## LiMoNaO6Zr (R3)
DFT-PBEsol results
volume: 11.6 Å^3/atom

## Hf2NbO9Sr3 (P4/mmm)
SevenNet-0 (machine-learned potential) results
volume: 14.1 Å^3/atom

## O6SnWYb (P4mm)
PET-OMat-S (machine-learned potential) results
volume: 14.0 Å^3/atom

## LiNa3Nb4O12 (C2), ε_biax = +1.5% in the (001) plane
r²SCAN+D3(BJ)-ATM results
volume: 13.7 Å^3/atom

## Al7GaN4P4 (Pm)
PET-OMat-S (machine-learned potential) results
volume: 15.2 Å^3/atom

## monoclinic zirconium(IV) oxide (P2_1/c), ε_biax = -1.5% in the (001) plane
PET-MAD-S 1.6 (machine-learned potential) results
volume: 11.6 Å^3/atom
lab value: unstrained ZrO2 (P21/c): volume = 11.74 Å³/atom (diffraction)

## ScIn2P2As (P-6m2)
PBE+D3(BJ) results
volume: 27.2 Å^3/atom

## rock-salt calcium monosulfide
DFT-r2SCAN results
volume: 23.2 Å^3/atom
lab value: volume = 23.03 Å³/atom (diffraction)

## anatase-type SnO2 (I41/amd)
DFT-r2SCAN results
volume: 13.6 Å^3/atom
lab value: SnO2 (P42/mnm): volume = 11.91 Å³/atom (diffraction)

## O2PbSSn (P4/mmm), under an applied pressure of 3 GPa
DFT-PBEsol results
volume: 16.3 Å^3/atom

## B4Co2CrNi (Pm)
DFT-PBEsol results
volume: 7.8 Å^3/atom

## N2OTi2 (Cmc2_1), +1.5% uniaxial strain parallel to [100]
DFT-PBEsol results
volume: 16.3 Å^3/atom

## stannite copper cadmium tin selenide, +1% uniaxial strain parallel to [110]
PET-MAD-S 1.6+D3(BJ) (machine-learned potential) results
volume: 24.2 Å^3/atom
lab value: unstrained Cu2CdSnSe4 (I-42m): volume = 24.26 Å³/atom (diffraction)

## Si3Ge3N8 (Pm), -0.75% biaxial strain in the (001) plane
DFT-PBEsol results
volume: 11.3 Å^3/atom

## As5NiOs3Sb3 (Pm)
DFT-PBE results
volume: 19.0 Å^3/atom

## CrN7Ti3Zr3 (Cm)
MACE-MPA-0 (machine-learned potential) results
volume: 10.7 Å^3/atom

## GeMg2N4Si (P2_1), ε_biax = +0.5% in the (010) plane
PET-OMAD-S (machine-learned potential) results
volume: 11.3 Å^3/atom

## AlBN2 (P3m1)
DFT-PBE results
volume: 8.4 Å^3/atom

## cadmium thiochromite thiospinel
DFT-PBEsol results
volume: 18.7 Å^3/atom
lab value: volume = 19.05 Å³/atom (diffraction)

## AuO6SbZr2 (P4/mmm)
DFT-PBEsol results
volume: 13.4 Å^3/atom

## tetragonal tin monophosphide
DFT (LDA) results
volume: 21.2 Å^3/atom

## CsBe2BO3F2 (R32)
DFT-PBEsol results
volume: 13.5 Å^3/atom
lab value: volume = 13.58 Å³/atom (293 K, diffraction)

## LiInAuSn (F-43m)
PET-OMat-S (machine-learned potential) results
volume: 21.1 Å^3/atom

## LiSbSe2 (Cm)
PET-MAD-S 1.6 (machine-learned potential) results
volume: 24.4 Å^3/atom

## cubic perovskite barium metatitanate
MACE-MPA-0 (machine-learned potential) results
volume: 13.1 Å^3/atom
lab value: volume = 12.86 Å³/atom (diffraction)

## Ba2O6SnTi (P4mm), ε_biax = +1% in the (001) plane
DFT-PBE results
volume: 14.3 Å^3/atom

## Pb2SnSr (P4/mmm), under an applied pressure of 0.5 GPa
DFT-PBE results
volume: 30.8 Å^3/atom

## GaIn3P4 (I422), under an applied pressure of 0.5 GPa
DFT-r2SCAN results
volume: 20.1 Å^3/atom

## beta-indium(II) selenide, P63/mmc starting geometry
PBE+D3 results
volume: 30.3 Å^3/atom

## NNbTa (Cm), ε_biax = +0.8% in the (001) plane
DFT-PBE results
volume: 13.7 Å^3/atom

## Ge2Si (I-4m2), +2% biaxial strain in the (001) plane
DFT (LDA) results
volume: 22.1 Å^3/atom

## BNi4Y (P6/mmm), +1.5% uniaxial strain parallel to [11-20]
DFT-PBEsol results
volume: 12.1 Å^3/atom